First-principles data

formula & space group & case & measured & theory & atomic volume [Å^3/atom] \\
\hline
Ta2NbCo9 & P4/mmm & at 5 GPa & - & MACE-MPA-0 (machine-learned potential) & 11.9 \\
chalcopyrite zinc germanium arsenide & - & +0.5% uniaxial strain along [001] & unstrained ZnGeAs2 (I-42d): volume = 22.40 Å³/atom (diffraction) & PET-OMat-S (machine-learned potential) & 23.6 \\
Sb$_{3}$Ga$_{3}$P$_{2}$As$_{4}$ & Cm & - & - & PET-OMat-S (machine-learned potential) & 25.0 \\
EuCa$_2$InN$_3$ & Cmcm, #63 & - & - & PBE+U & 18.0 \\
Ni$_{6}$Zr$_{7}$B$_{8}$ & P6/m & - & - & PBE & 12.1 \\
AlCuAgPt & Pmmm & -1.6% uniaxial strain along [010] & - & r2SCAN & 14.4 \\
CoRu2Ni & Cm & - & - & optB88-vdW & 12.4 \\
BiBa$_{6}$Na$_{2}$SbO$_{12}$ & R-3 & - & - & PBE & 17.5 \\
ErRh3C & Pm-3m, No. 221 & - & - & PBEsol & 13.9 \\
TaTiPb$_{2}$O$_{6}$ & P4/mmm & -0.8% uniaxial strain along [110] & - & LDA & 12.4 \\
In2GaSb3 & P3m1 & - & - & PBE & 34.4 \\
Ge$_{3}$Sn & P-4m2 & +1.2% uniaxial strain along [110] & - & PBE & 27.0 \\
GaB$_{5}$As$_{6}$ & Pmm2 & -1% uniaxial strain along [001] & - & MACE-MPA-0 (machine-learned potential) & 15.0 \\
rock-salt boron phosphide & - & - & BP (F-43m): volume = 11.68 Å³/atom (diffraction) & PBEsol & 9.9 \\
Nb$_{2}$LiO$_{5}$ & Cmmm & +0.75% uniaxial strain along [010] & - & PBEsol & 12.1 \\
SnMgO$_{2}$ & P2$_{1}$/m & -1% uniaxial strain along [010] & - & PBEsol & 15.8 \\